DFT results

compound	symmetry	system	theory	result	measured
BaNiAs2O7	P21/c	-	r2SCAN+U	modulus of rigidity (G) 33 GPa; Young's modulus of elasticity 82 GPa	-
tetragonal V5W3Re10Al2	I4/mmm	(118) face	DFT-r2SCAN	surface energy 3.51 J m-2	-
orthorhombic Sn3I4Br2	Fdd2	-	r2SCAN+rVV10	bulk modulus B0 13 GPa	-
orthorhombic cadmium tin nitride	Pna2_1	(120) face	DFT-r2SCAN	surface energy 1.23 J m-2	-
PbO	P4/ncc	-	HSE06+D3	mean atomic volume 20.7 Å^3/atom	PbO (P4/nmm): volume = 19.83 Å³/atom (295 K, diffraction)
Y2AlCrO6	P21/c	-	r2SCAN+U	bulk modulus B0 209 GPa	-
hexagonal Ca3Te2Se	P6_3/mmc	(10-10) face	r2SCAN+rVV10	valence band maximum below the vacuum level 5.19 eV	-
trigonal Ba2Zr2Al7Te	P-3m1	-	DFT-r2SCAN	calculated energy band gap 0.00 eV	-
tetragonal CaBe5N4	I-4	-	DFT-r2SCAN	r2SCAN electronic dielectric constant 5.00	-
tetragonal Na4MgNiTi2O8	P4/mmm	-	r2SCAN+U	maximum magnetic moment on an individual atom 1.68 μB; μ_0M_s 0.00 T; min(E_non-FM) − EFM -68 meV per magnetic atom	-
monoclinic K2ZnZrSe3S	Cm	-	r2SCAN+rVV10	density ρ 4.12 g/cm^3; E_hull (compound itself excluded from the hull) 17 meV per atom; cohesion energy 4.01 eV per atom	-
tetragonal CsIr2B2	P4/mmm	-	r2SCAN+rVV10	heat of formation 0.19 eV per atom	-
tetragonal GaSn2Bi	I-42d	-	DFT-r2SCAN	heat of formation 0.04 eV per atom	-
tetragonal Ti4Os5Si	P4/mmm	-	DFT-PBEsol	modulus of rigidity (G) 143 GPa; Young's modulus of elasticity 366 GPa	-
tetragonal Hf11Nb5N16	I4mm	-	DFT-PBEsol	modulus of rigidity (G) 157 GPa; Young's modulus of elasticity 399 GPa	-
monoclinic Cs(H2S)(SeH)	Cm	-	DFT-HSE06	net spin moment 0.00 Bohr magnetons per atom	-